Simulation summary

Compound  Symmetry  Case  Theory  Remark  Result  expt.
ordered Zr0.5Ti0.5Ge  Pmmn  under 3 GPa  DFT-PBEsol  -  volume per atom 17 Å3/atom  -
GaAlN2  R-3m  at 12 GPa  HSE06@PBE  -  calculated band-gap energy 4.0 eV  -
CO4Si  P21  -  PBE0@PBE  -  calculated Eg^dir 9.464 eV  -
Li2TaNbO6  R3  -  DFT-PBE  doubtful  electron effective mass m* 1.22 m_0  -
MnO6Sr2Ti  Fm-3m  sheared by +5.4% between the [001] and [110] axes  DFT-PBE  -  net spin moment 0.3 μB per atom  -
Cu5Ge2  R-3m  biaxially strained by -2.4% in the (0001) plane  PET-MAD-S 1.6 (machine-learned potential)  -  volume per atom 13 Å3/atom  -
CoCu3Ni2P3  Amm2  -1.5% biaxial strain in (010), no Poisson relaxation  PBE+rVV10L  -  D(EF) 0.508 states/eV per atom  -
AlGa5N6  R3  +1.6% axial strain in the [0001] direction  GFN1-xTB (tight binding)  -  strain-induced change in total energy 1.791 meV per atom; stress along the uniaxial loading direction (positive for tension) 2.773 GPa  -
Fe2RuPb  Fm-3m  -  SevenNet-l3i5 (machine-learned potential)  -  frequency of the lowest Γ-point optical mode (negative values denote imaginary frequencies) 27.39 cm-1  -
Mg2O6SiTi  R3  -  MACE-MPA-0 (machine-learned potential)  -  bulk modulus B0 168 GPa  -
CO8Sn3  C2  -  DFT-PBEsol  -  mean Sn-site bond distance (CN = 4) 2.053 Å  -
GeO8Zr3  Cmmm  -  DFT-PBEsol  -  volume per atom 12 Å3/atom  GeO8Zr3 (I-42m): volume = 10.91 Å³/atom (diffraction)
C15 HfNi2  Fd-3m  -  DFT-PBEsol  -  volume per atom 13 Å3/atom  volume = 13.72 Å³/atom (diffraction)
Co2F9O3V2  C2  -  DFT (r2SCAN)  -  net spin moment 0.4 μB per atom  -
ordered Sn0.5Ge0.5O2  -  freestanding sheet  HSE06+D3(BJ)  -  valence band maximum below the vacuum level 9.7 eV  -
CoFeB  Ima2  +1.6% biaxial strain in the (001) plane  MACE-MPA-0 (machine-learned potential)  -  strain-induced change in total energy 6.566 meV per atom; average of the two in-plane principal stresses (tension taken as positive) 7.309 GPa  -
ordered Sc0.4Ga0.2Al0.4N  R3m  -  DFT-PBEsol  -  mh* (harmonic average over directions) 0.718 m_0  -
Ba2O6PbSn  P4/mmm  ordered P4/mmm structure with 33% unlike-atom pairs  DFT (r2SCAN)  -  calculated band-gap energy 0.0 eV  -
Al2GaIn4P7  R3m  +1.5% axial strain in the [11-20] direction  DFT-PBE  -  volume per atom 24 Å3/atom  -
half-Heusler BiPtY  -  biaxially strained by -1.5% in the (111) plane  DFT (LDA)  -  frequency of the lowest Γ-point optical mode (negative values denote imaginary frequencies) 127.1 cm-1  -
MgZn2O3  Cm  Cm order with 50% unlike pairs  HSE06@PBE  -  calculated Eg^dir 3.392 eV  MgZn2O3 (alloy, P63mc): band gap = 3.99 eV (film, optical transmission)
Al2GaLaO6  R3  -  hybrid DFT (HSE06)  -  calculated Eg^dir 5.801 eV  -
BiSbSeTe2  -  freestanding sheet  DFT (r2SCAN)  doubtful  electron affinity χ 4.5 eV  -
CNZr2  P4/mmm  -  MACE-MPA-0 (machine-learned potential)  -  Hill shear modulus 179.7 GPa; VRH Young's modulus 437.0 GPa; elastic stiffness c11 496.3 GPa; elastic stiffness c12 152.0 GPa; elastic stiffness c13 121.9 GPa; elastic stiffness c33 520.5 GPa  -
SSe3TaW  P3m1  -  PBE+D3(BJ)  -  calculated band-gap energy 0.0 eV  -
CuH2KO2  C2  -  DFT (r2SCAN)  -  electron effective mass m* 0.86 m_0  -
MoN2Zr  P-3m1  -  DFT (r2SCAN)  doubtful  electronic DOS in a window of about ±0.2 eV centered on the Fermi energy 0.312 states/eV per atom  -
ordered In0.5Al0.5P0.5Sb0.5  Pmm2  -  DFT-PBE  -  frequency of the lowest Γ-point optical mode (negative values denote imaginary frequencies) 65.37 cm-1  -
O6Pb2RuTa  Fm-3m  biaxially strained by -2% in the (111) plane  DFT-PBE  -  volume per atom 13 Å3/atom  -
half-Heusler BiFeNb  -  -  WC  -  mh* (harmonic average over directions) 0.943 m_0  -
ordered GeS0.125Se0.875  Pm  -  rev-vdW-DF2  -  unit cell dimension a 4.392 Å; lattice parameter b 7.728 Å; lattice parameter c 10.98 Å; mass per unit volume 5.195 g/cc; average nearest-neighbor distance 2.557 Å; conventional unit cell angle β 90.19 degrees  -
BCu3Ga2Ti3  Amm2  -  PET-OMat-S (machine-learned potential)  -  volume per atom 14 Å3/atom  -